hexagonal Li$_2$ZrMoO$_4$ [P-6m2, No. 187] (+3% biaxial strain in the (0001) plane) was studied in GGA-PBEsol, where its computed E$_g$ equals 0.00 eV. Within DFT-LDA, tetragonal KIn$_2$CP [P4mm, No. 99] (-0.75% biaxial strain in the (110) plane) (remark: doubtful: it relaxed to a cell whose proportions differ from the given one's by over 8%) is found to have an average DOS within approximately ±0.2 eV of the Fermi level of 0.246 states/eV per atom, an E$_{strained}$ − E$_{unstrained}$ of 0.713 meV per atom and an average of the two in-plane principal stresses (tension taken as positive) of -0.653 GPa. Within SevenNet-l3i5 (machine-learned potential), hexagonal ZrN [P6$_3$/mmc, No. 194] (-3% uniaxial strain along [1-100], other dimensions held) is found to have an E$_{strained}$ − E$_{unstrained}$ of 15.30 meV per atom and an axial stress under uniaxial loading (tensile positive) of -13.62 GPa. Within SevenNet-0 (machine-learned potential), monoclinic Y$_4$P$_3$F$_3$ [P2/m, No. 10] is found to have a bulk modulus of 72 GPa. 2H-WSe$_2$ [P6$_3$/mmc, No. 194] was studied in r2SCAN+rVV10, where its cell volume per atom equals 20.7 Å³/atom. Experimentally, it has a volume of 20.15 Å³/atom (diffraction). orthorhombic Hf$_3$ZrC$_4$ [Cmmm, No. 65] (+3% uniaxial strain along [100]) was studied in GGA-PBEsol, where its distance from hafnium to the furthest atom in its first coordination sphere equals 2.338 Å and its mean transverse normal strain equals -0.606 %. α-quartz SiO$_2$ [P3$_1$21, No. 152] was studied in DFT-LDA, where its cell volume per atom equals 11.5 Å³/atom. Measurements on it find a volume of 12.56 Å³/atom (298 K, diffraction). trigonal GeSi$_3$C$_3$Sn [P3m1, No. 156] was studied in GFN1-xTB (tight binding), where its average DOS within approximately ±0.2 eV of the Fermi level equals 0.130 states/eV per atom. Within GGA-PBEsol, a 2D form of WMoS$_4$ (+1.5% uniaxial strain along a shortest lattice vector) is found to have a CBM depth below vacuum of 4.14 eV. tetragonal HfZrCN [P4/mmm, No. 123] was studied in WC, where its average DOS within approximately ±0.2 eV of the Fermi level equals 0.228 states/eV per atom and its avg. Fermi velocity v$_F$ equals 8.716 10⁵ m/s. rhombohedral Bi$_3$AlO$_6$ [R3, No. 146] was studied in GGA-PBE, where its lattice parameter a equals 5.825 Å, its unit-cell parameter c equals 14.93 Å, its mass density equals 8.513 g/cm³, its mean nearest-neighbor separation equals 2.075 Å, its min. O–1NN distance equals 1.935 Å and its distance from oxygen to the furthest atom in its first coordination sphere equals 2.021 Å. Within GGA-PBEsol, cubic SnPt$_3$ [Pm-3m, No. 221] (on the lattice of VPt3) is found to have a min. optical phonon freq. at Γ (imag. as negative) of 125.3 cm^-1. Within LDA (VWN), fcc Ag is found to have an average DOS within approximately ±0.2 eV of the Fermi level of 0.263 states/eV per atom and an avg. Fermi velocity v$_F$ of 14.19 10⁵ m/s. Within HSE06@PBE, triclinic In$_2$GaAl$_3$P$_2$N$_4$ [P1, No. 1] (+3.6% biaxial strain in the (001) plane, other dimensions held) is found to have a computed lowest direct bandgap of 1.800 eV. Hf3ZrS8 [Pmm2] was studied in GGA-PBEsol, where its cell volume per atom equals 19.7 Å³/atom. Within r²SCAN, tetragonal Sr$_2$NbWO$_6$ [P4/m, No. 83] (at 8 GPa) is found to have a cell volume per atom of 12.4 Å³/atom. Within GGA-PBE, rhombohedral LaBiFe$_2$O$_6$ [R3, No. 146] (remark: doubtful) is found to have a conduction-band effective mass of 2.95 m0. 4H-SiC [P63mc] (+3% biaxial strain in the (0001) plane) was studied in GGA-PBE (remark: without LO-TO splitting), where its maximum zone-center phonon frequency (no LO-TO splitting) equals 869 cm^-1. Measurements on unstrained SiC (3-layer polytype, F-43m) find a highest zone-centre phonon of 795 cm⁻¹ (Raman). Within MACE-MPA-0 (machine-learned potential), rutile TiO$_2$ [P4$_2$/mnm, No. 136] (at 4.5 GPa) is found to have a ΔH relative to Fd-3m of -402.4 meV per atom. Within rev-vdW-DF2, hexagonal AlBN$_2$ [P-6m2, No. 187] is found to have a cell volume per atom of 11.4 Å³/atom. rhombohedral SbB$_4$As$_5$ [R3m, No. 160] was studied in GFN1-xTB (tight binding) (remark: without LO-TO splitting), where its maximum zone-center phonon frequency (no LO-TO splitting) equals 725 cm^-1. Within GFN1-xTB (tight binding), h-BN [P63/mmc] (-3% uniaxial strain along [11-20]) is found to have a cell volume per atom of 9.0 Å³/atom. Measurements on unstrained BN (P63/mmc) find a volume of 9.04 Å³/atom (diffraction). Within GW (G0W0 from LDA), CdI2-type HfS$_2$ is found to have a computed lowest direct bandgap of 2.811 eV. Within DFT-LDA, Zr2NbN3 [P-3m1] (+2% biaxial strain in the (0001) plane) is found to have an average DOS within approximately ±0.2 eV of the Fermi level of 0.373 states/eV per atom.